Within PET-OMat-S (machine-learned potential), SiC<sub>3</sub> in Imm2, #44 is found to have a volume per atom of 8.2 Å³ per atom.

Within DFT (PBEsol), orthorhombic perovskite CaHfS<sub>3</sub> is found to have a mass per unit volume of 5.037 g/cm3, a mean NN distance of 2.554 Å, a lattice constant a of 8.222 Å, a length of lattice vector b of 3.674 Å, a c of 13.74 Å and an average bond length from Hf to its 6 closest atoms of 2.528 Å. As measured, it has a = 6.98, b = 9.54, c = 6.52 Å (quoted experimental cell, on the paper's own axes).

an ordered Zr<sub>0.5</sub>Ti<sub>0.5</sub>Si<sub>2</sub>(010) slab in Amm2, #38 (slab thickness = 5.4 Å) was studied in r2SCAN meta-GGA, where its surface energy γ equals 2.12 J m⁻².

ordered Sn<sub>0.5</sub>Ge<sub>0.25</sub>Si<sub>0.25</sub> in P3m1, #156 was studied in DFT (PBEsol), where its volume per atom equals 27.6 Å³ per atom.